Calculated properties

crystal & symmetry & system & method & remark & result & observed \\
\hline
tetragonal Ta$_{2}$Si & #140 & at 12 GPa & WC & - & calculated band gap 0.00 eV & Ta2Si (I4/mcm) at ambient pressure: band gap 0 eV (metallic, no gap) \\
hexagonal MoP & - & +1.5% uniaxial strain along [1-100] & r²SCAN & - & mean atomic volume 14.5 A^3/atom & unstrained MoP (P-6m2): volume 14.35 Å³/atom (diffraction) \\
rhombohedral KNbO3 & R3m & - & PBE & doubtful & hole effective mass (harmonic mean over directions) 1.685 m0 & - \\
tetragonal Al$_{3}$AsSb$_{2}$ & #119 & - & PBEsol & - & Debye temperature Θ$_{D}$ from the average sound velocity 307.4 K; hole effective mass (harmonic mean over directions) 0.180 m0 & - \\
NaCl-type BaS & - & -1% biaxial strain in the (001) plane & GW (G0W0 from PBE) & - & calculated minimum direct band gap 3.569 eV & unstrained BaS (NaCl structure, Fm-3m): smallest direct gap 3.94 eV (2 K, at X) \\
trigonal AlGa$_{2}$N$_{3}$ & #156 & +1% biaxial strain in the (0001) plane & B3LYP & - & calculated minimum direct band gap 4.014 eV & AlGa2N3 (alloy, P63mc): band gap 4.09 eV (film, photoluminescence peak) \\
rutile GeO2 & P42/mnm & - & PBEsol & - & elastic modulus C$_{44}$ 142.6 GPa; Poisson's ratio (Hill) 0.258; v$_{L}$ (polycrystal) 8.113 km s⁻¹; isotropic aggregate V$_{S}$ 4.635 km s⁻¹; Debye temperature Θ$_{D}$ from the average sound velocity 726.7 K & C44 161.5 GPa (single crystal, ultrasonics), Poisson's ratio 0.26 (tetragonal), longitudinal speed of sound 8.56 km/s (rutile, 293 K, Hill average of single-crystal elastic constants, ultrasonic pulse), transverse speed of sound 4.902 km/s (rutile, 293 K, Hill average of single-crystal elastic constants, ultrasonic pulse), Debye temperature 773.3 K (rutile, 293 K, from elastic constants, Hill average of single-crystal elastic constants, ultrasonic pulse) \\
alpha-AlH$_{3}$ & - & at 6 GPa & PET-OMAD-S (machine-learned potential) & without LO-TO splitting & ω$_{max}$(Γ) 1945 cm-1 & - \\
cubic YB$_{6}$ & #221 & +3% biaxial strain in the (001) plane & r²SCAN & - & density of states within about 0.2 eV of the Fermi energy 0.126 states/eV per atom; ΔE vs. the undeformed cell 25.75 meV per atom; avg. in-plane stress (+ = tension) 13.24 GPa & - \\
rock-salt LaS & Fm-3m & -1.6% biaxial strain in the (001) plane & PBE & - & bulk resistivity × MFP, basal plane 10.82 10⁻¹⁶ Ω m²; ρλ figure of merit for c-axis transport 11.59 10⁻¹⁶ Ω m²; ΔE vs. the undeformed cell 9.525 meV per atom; avg. in-plane stress (+ = tension) -3.803 GPa & - \\
fluorite CdF$_{2}$ & #225 & +0.75% biaxial strain in the (001) plane & PET-OMat-S (machine-learned potential) & - & ΔE vs. the undeformed cell 0.799 meV per atom; avg. in-plane stress (+ = tension) 1.229 GPa & - \\
LiGa & Fd-3m & - & vdW-DF2 & doubtful & density of states within about 0.2 eV of the Fermi energy 0.171 states/eV per atom & - \\